According to DFT (r2SCAN), rock-salt ZnO (Fm-3m, No. 225) has a volume per atom of 9.8 Å3/atom. Experimentally, ZnO (P63mc) has a volume of 11.90 Å³/atom (293 K, diffraction).
At the DFT (r2SCAN) level, NbMoN2 (P-6m2, No. 187) shows an electronic DOS in a window of about ±0.4 eV centered on the Fermi energy of 0.399 states/eV per atom.
At the DFT (LDA) level, 4H hexagonal Ag (remark: doubtful) shows an electronic DOS in a window of about ±0.4 eV centered on the Fermi energy of 0.279 states/eV per atom.
According to DFT-PBEsol, substitutional P on the Se site in Tl3VSe4 (I-43m, No. 217) (12.5% P doping) has a unit-cell parameter a of 7.576 Å, an average distance from the impurity site to its closest neighbour of 2.251 Å and a per-atom volume change ΔV/V_0 of -2.895 %.
At the DFT (r2SCAN) level, Sn8Ge4Pb3Si (P3m1, No. 156) shows a volume per atom of 32.1 Å3/atom.
According to PBE+D3(BJ), a sheet of HfZrS4 (P2/m) (1 layer) has a harmonic mean of the directional hole effective masses of 0.254 m_e.
At the DFT-PBE level, Al substituting for Si (next to 6 Li, 1 Si and 3 Zn) in Li2ZnSi3 (Cm) (1 in 12) shows an energy of substitution of 0.58 eV.
At the PET-MAD-S 1.6 (machine-learned potential) level, Sc2Al (P63/mmc, No. 194) shows a volume per atom of 21.3 Å3/atom.